DFT results

MoCoIr2 intermetallic (space group Amm2, orthorhombic) / DFT (r2SCAN) / maximum sphere-projected spin moment 1.66 μB / E(best non-AM order) − E(best AM order) -111 meV per magnetic atom
lithium magnesium bromide (LiMgBr3) (space group C2/m, monoclinic) / r2SCAN+rVV10 / principal EFG component V_zz at the Li site 0.037 ×10²¹ V/m² / quadrupole asymmetry parameter for lithium 0.20 / Li quadrupolar coupling constant C_Q (absolute value) 0.036 MHz / highest ν_NQR(Li) 0.018 MHz / principal EFG component V_zz at the Mg site 0.34 ×10²¹ V/m² / quadrupole asymmetry parameter for magnesium 0.20
lanthanum titanium oxide (La2Ti3O9) (space group I23, cubic) / DFT (r2SCAN) / splitting of the top two valence bands 0.00 eV
GdPt2 (space group Fd-3m) / DFT (r2SCAN) / volume-normalised absorption cross-section of a small spherical particle in water over 400–700 nm 11 μm²/μm³ / volume-normalised absorption cross-section of a small spherical particle in water over 700–1350 nm 4.5 μm²/μm³
sodium lithium bromide (Na5LiBr6) (space group C2/m, monoclinic) / r2SCAN+SOC / spin-splitting energy ΔE (VB) 0.00 meV / valence-band spin-splitting coefficient α 0.00 eV Å / spin-splitting energy ΔE (CB) 0.00 meV / conduction-band spin-splitting coefficient α 0.00 eV Å
Nb2NiRh3 intermetallic (space group Cmmm, orthorhombic) / DFT (r2SCAN) / elastic stiffness constant C11 323 GPa / elastic stiffness constant C12 192 GPa / elastic stiffness constant C13 211 GPa / elastic stiffness constant C22 343 GPa / elastic stiffness constant C23 185 GPa / elastic stiffness constant C33 378 GPa
SrMnCl5 (space group C2/c) / r2SCAN+U+rVV10 / closest Mn–Cl contact distance 2.27 Å / closest Sr–Cl contact distance 2.85 Å
MgHfPd2Bi2 intermetallic (space group I-42d, tetragonal) / DFT (r2SCAN) / shear modulus G 36.9 GPa / elastic modulus (E) 98.2 GPa / Poisson ratio 0.33 / mass per unit volume 10.3 g/cm^3 / inverse volume compressibility 95.6 GPa / universal anisotropy index A^U 0.13
Cu1 Gd3 S7 Si1 (space group P6_3, hexagonal) / hybrid DFT (HSE06) / calculated energy gap 2.60 eV
thallium silver scandium fluoride (Tl2AgScF6) (space group Fm-3m, cubic) / DFT (r2SCAN) / E above hull 7 meV atom⁻¹ / cohesive energy (E_coh) 4.36 eV/atom / mass per unit volume 6.58 g/cm^3 / E_form (SOC) -2.680 eV/atom
ScHfV2O6 (space group P1) / r2SCAN+U / occupation n_3d per Sc atom 1.2 / band center ε_3d − E_VBM of occupied Sc states -5.28 eV / occupation n_5d per Hf atom 1.7 / band center ε_5d − E_VBM of occupied Hf states -5.90 eV / occupation n_3d per V atom 3.3 / band center ε_3d − E_VBM of occupied V states -2.07 eV
Hf2VPtN (space group P4/mmm) / DFT (r2SCAN) / R(450 nm) 51 % / R(550 nm) 47 % / R(633 nm) 50 % / R(650 nm) 50 %
LaPd6Sb4 (space group P-6m2) / DFT (r2SCAN) / occupation n_5d per La atom 2.3 / centroid of the occupied La 5d PDOS (E_F = 0) -2.71 eV / occupation n_4f per La atom 0.2 / centroid of the occupied La 4f PDOS (E_F = 0) -2.08 eV / occupation n_4d per Pd atom 9.4 / centroid of the occupied Pd 4d PDOS (E_F = 0) -3.40 eV
L21 Co2CrAl / DFT (r2SCAN) / closest Co–Al contact distance 2.45 Å / closest Co–Cr contact distance 2.45 Å
CoPdPt14 intermetallic (space group Amm2, orthorhombic) / DFT (r2SCAN) / Co 3d projected DOS at the Fermi level (states/eV per Co atom) 0.64 / Pd 4d projected DOS at the Fermi level (states/eV per Pd atom) 1.45 / Pt 5d projected DOS at the Fermi level (states/eV per Pt atom) 1.50
Mg3Pt2AuGa3 (space group P-62m) / DFT (r2SCAN) / occupation n_5d per Pt atom 9.3 / centroid of the occupied Pt 5d PDOS (E_F = 0) -3.56 eV / occupation n_5d per Au atom 9.6 / centroid of the occupied Au 5d PDOS (E_F = 0) -5.64 eV / occupation n_4s per Ga atom 1.5 / centroid of the occupied Ga 4s PDOS (E_F = 0) -6.56 eV
C2H5IN6PbS (space group P2_1/c, monoclinic) / r2SCAN+rVV10 / cell volume per atom 13.6 Å^3/atom [measured: volume 13.80 Å³/atom (293 K, diffraction)]
bismuth aluminum telluride (BiAl2Te4) (space group I4/m, tetragonal) / r2SCAN+rVV10 / calculated energy gap 0.87 eV
Ra(OH)Cl·2H2O (space group P4/nmm) / r2SCAN+SOC / spin-splitting energy ΔE (VB) 0.00 meV / valence-band spin-splitting coefficient α 0.00 eV Å / spin-splitting energy ΔE (CB) 0.00 meV / conduction-band spin-splitting coefficient α 0.00 eV Å
Ti8C3N4 (space group C2/m) / DFT (r2SCAN) / avg. Bader vol. (Ti) 8.9 Å^3 / avg. Bader vol. (C) 12.8 Å^3 / avg. Bader vol. (N) 11.4 Å^3
Sc5NiPd4 intermetallic (space group P4/mmm, tetragonal) / DFT (r2SCAN) / unscreened plasma energy of the conduction electrons 6.25 eV / lowest principal unscreened plasma frequency 5.91 eV / lowest plasmon excitation energy 11.00 eV / −Re(ε)/Im(ε) at a wavelength of 633 nm 0.58 / opaque-surface solar absorptance α_sol 38 % / visible light transmittance of a 10 nm film 55 %
I7 Po1 Sc3 (space group P3m1, trigonal) / r2SCAN+rVV10 / average Bader charge of Sc 1.75 e / average Bader charge of Po -0.88 e / average Bader charge of I -0.62 e
C20H14N2 (space group P2_1, monoclinic) / r2SCAN+rVV10 / average Bader charge of C 0.08 e / average Bader charge of H 0.07 e / average Bader charge of N -1.29 e
sodium lead protactinium telluride (Na3Pb2PaTe6) (space group C2/m, monoclinic) / r2SCAN+rVV10 / electron DOS mass m_de 25 m_0 / effective density of states in the conduction band at 300 K 3.2e+21 cm^-3 / CB1–CB2 separation 0.09 eV / effective mass (holes) 0.60 m_0 / hole DOS effective mass 1.4 m_0 / valence-band effective DOS at 300 K 4.1e+19 cm^-3